Calculated properties

ordered Mg0.25Hg0.75S (space group #121) was studied in r2SCAN, where its ρ equals 6.23 g cm⁻³, its E_hull (compound itself excluded from the hull) equals 38 meV atom⁻¹ and its cohesive energy Ec equals 2.43 eV per atom.

Within r2SCAN, A15 Mo3Ge(100) is found to have a γ_surf of 2.48 J/m^2.

sulvanite-type Cu3TaS4 (space group P-43m) was studied in ensemble Monte Carlo (on r2SCAN's valleys corrected by HSE06), where its electron peak velocity v_peak equals 0.39 10⁷ cm/s, its electric field to reach 90% of the maximum electron drift velocity equals 180 kV/cm, its MC-simulated electron mobility μn along the applied field equals 44 cm²/Vs, its electron ⟨E⟩ at 100 kV/cm equals 0.058 eV, its electron ⟨v⟩ over the first 50 nm travelled at F = 100 kV/cm equals 0.27 10⁷ cm/s and its electron drift velocity under an applied field of 100 kV/cm equals 0.28 10⁷ cm/s.

Ba2PbO3 (space group #14) (wavelength: 355, thickness: 2000, diameter: 50, bias: 3, gap: HSE06, bands: semilocal) was studied in HSE06, with r2SCAN's spin-orbit correction, where its computed energy gap of the photodiode's absorbing layer equals 3.40 eV.

Pd13Zn3 (space group #38) was studied in r2SCAN, from the optical spectrum, where its ωp,intra equals 4.35 eV.

Sb2Se2S (space group #166) was studied in r2SCAN+D4, where its total magnetic moment per atom equals 0.00 μB/atom.

Ag2BeSiTe4 (space group I-4) was studied in r2SCAN+rVV10, where its bulk modulus B equals 53 GPa.

Within phonons alone in r2SCAN, at 300 K, La5Ru2 (space group #15) is found to have an electronic mean free path ℓ at T = 300 K calculated with r²SCAN of 1.1 nm.

Within r2SCAN, LaZnGa3 (space group #107) is found to have an E_f of -0.59 eV per atom.

Zr5N6 (space group #12) was studied in r2SCAN, where its width of the transparency window above the lowest plasmon equals 0.33 eV, its width of the hyperbolic energy window equals 0.00 eV, its chroma in the L*a*b* color space equals 23, its L* equals 46, its CIELAB a* equals 2 and its yellowness (b*) equals -23.

ScPdZn(001) (space group #63) was studied in r2SCAN, where its work function Φ equals 3.97 eV.

Measurements on CaMg2N2 (P-3m1) find a band gap of 3.2 eV (trigonal P-3m1, powder, 300 K, diffuse reflectance). CaMg2N2 (space group #164) was studied in evGW0, where its computed bandgap equals 3.97 eV.

Within r2SCAN with independent particles and HSE06's gap, where absorption reaches 1 per μm, orthorhombic Zr3N4 is found to have a threshold energy hν for an absorption coefficient of 1 per micron of 2.18 eV.

Ac3InS6 (space group #36) was studied in r2SCAN+rVV10, where its E_f equals -2.12 eV per atom.

LaCeN2 (space group R-3m) was studied in r2SCAN, where its shear modulus G equals 73 GPa and its Young's modulus E equals 183 GPa.

Within r2SCAN with independent particles and HSE06's gap, at 589 nm, barite-type BaSeO4 is found to have a double refraction at 589 nm (if that is longer than the direct-gap wavelength) of 0.033 and a refractive index n at 589 nm (below the direct band gap) of 1.75.

Experiment gives CaWO4 (I41/a) a thermal conductivity of 4.6 W/(m K) (single crystal). CaWO4 (space group #88) (temperature: 300) was studied in Boltzmann equation in PET-MAD, on a structure that the potential relaxed and DFT didn't, where its Tr(κL)/3 at 300 K (BTE, ML interatomic potential) equals 2.76 W/m·K, its MLIP-BTE lattice thermal conductivity κL in the best-conducting direction at 300 K equals 2.89 W/m·K, its κL along the lowest-κ direction at 300 K (MLIP, BTE) equals 2.49 W/m·K, its κph anisotropy ratio (max/min, 300 K, MLFF + BTE) equals 1.16, its average lattice thermal conductivity without isotope scattering at 300 K from the Boltzmann transport equation with a machine-learned interatomic potential equals 2.77 W/m·K and its mode-averaged relative phonon linewidth ⟨Γ/ω⟩ (MLFF + BTE, 300 K) equals 2.90 %.

RbIn2As2(10-12) (space group #194) was studied in r2SCAN+rVV10, where its work function Φ equals 2.30 eV.

ErYAl2O6 (space group Pmc21) was studied in DD-RSH-CAM (remark: 4f levels left out), where its computed DD-RSH-CAM minimum direct gap minus fundamental gap equals 0.04 eV.

güggenite (Cu2MgO3) was studied in r2SCAN+U, where its bulk modulus B equals 112 GPa.

Sb4AsSe7 (space group #164) was studied in r2SCAN, where its middle principal plasma frequency normalised by the highest equals 1, its α_sol (flat surface) equals 39 %, its visible light transmittance of a film 10 nm thick equals 9 %, its −ε′/ε″ (633 nm) equals 0.00, its spectral reflectance at 633 nm equals 62 % and its difference in %R between polarizations (λ = 633 nm) equals 2 points.

Pt3SnBi2 (space group #63) was studied in r2SCAN, where its E_f equals -0.37 eV per atom.

Within r2SCAN+U, CaMnSnO4 (space group Imma) is found to have a computed Kane energy EP of the lowest direct interband transition of 0.00 eV, a computed blueshift of the optical absorption onset from the electronic band gap of 2.49 eV, a birefringence value (Δn) at λ = 589 nm of 0.037 and a real part of the complex refractive index at 589 nm of 1.99.

La2ReO5 (space group #87) (temperature: 300, mass of: O, mass: 7.4) was studied in Boltzmann equation in r2SCAN, with O's mass set to 7.4, where its share of κ_lat due to interband phonon tunnelling at 300 K (r2SCAN, Boltzmann equation, mass substitution on one element) equals 4.49 %, its four-phonon contribution to the total scattering rate of heat-carrying phonons at 300 K with one element's mass modified (BTE, r2SCAN) equals 4.7 %, its Λ50 at 300 K (phonon BTE, r2SCAN, mass of one element changed) equals 74.2 nm, its κL along a at 300 K (BTE, r2SCAN, one element's mass modified) equals 8.10 W/m·K, its κL along b at 300 K (r2SCAN, phonon BTE, modified mass for one element) equals 8.10 W/m·K and its lattice thermal conductivity along the c axis at 300 K (BTE, r2SCAN, one element's mass modified) equals 8.23 W/m·K.